Compound, Symmetry, Method, Remark, Maximum zone-center phonon frequency (no LO-TO splitting) [cm⁻¹], measured
tetragonal Na₂PS₄Tl, I4̄2m, GGA-PBEsol, without LO-TO splitting, 525, -
hexagonal GaN₆Sc₃Y₂, P6̄m2, r²SCAN, without LO-TO splitting, 782, -
tetragonal Hg₂S₄Si, I4̄2m, GGA-PBEsol, without LO-TO splitting, 514, -
hexagonal VS₂ (vanadium disulfide), P6₃mc, rVV10, not the ground state; doubtful; without LO-TO splitting, 422, "VS2 (P-3m1): highest zone-centre phonon = 390 cm⁻¹ (powder, 5 K, far-infrared absorption in a CsI pellet)"